| Formula | Space group | System | lab value | Functional | Remark | Result |
|---|---|---|---|---|---|---|
| AgAlClBr3 | P1 | - | - | hybrid DFT (HSE06) | doubtful: the cell may not be fully relaxed | lattice constant a 6.189 Å; lattice constant b 6.289 Å; lattice constant c 6.905 Å; density 3.257 g/cm³ |
| NaTaN2(1 1 0) slab | I-42d | 7.5 Å film | - | DFT (LDA) | - | ionization potential 4.18 eV |
| NiAu | P4/nmm | - | - | DFT (LDA) | - | orbital moment of the most magnetic element 0.043 μB |
| Ag4ZnIn2(1 0 0) slab | C2/m | 17.4 Å film | - | MACE-MPA-0 (machine-learned potential) | - | surface energy 0.55 J/m² |
| LaAlSi2(11-20) slab | P-3m1 | 4.2 Å film | - | BEEF-vdW | - | density of states within about 0.2 eV of the Fermi level 0.529 states/eV per atom |
| LaTi2Rh2(1 0 0) slab | I4/mmm | 4.3 Å film | - | r2SCAN+D3(BJ)-ATM+SOC | doubtful | density of states within about 0.2 eV of the Fermi level 1.315 states/eV per atom |
| delafossite AgNiO2 | R-3m | - | volume 11.45 Å³/atom (diffraction) | DFT-PBEsol | doubtful: it relaxed to a cell whose proportions differ from the given one's by over 8% | volume 11.1 Å³ per atom |
| Ca2PdCuAl4 | Amm2 | - | - | hybrid DFT (HSE06) | doubtful: it includes the strain energy of another functional's geometry | energy of formation -0.54 eV per atom |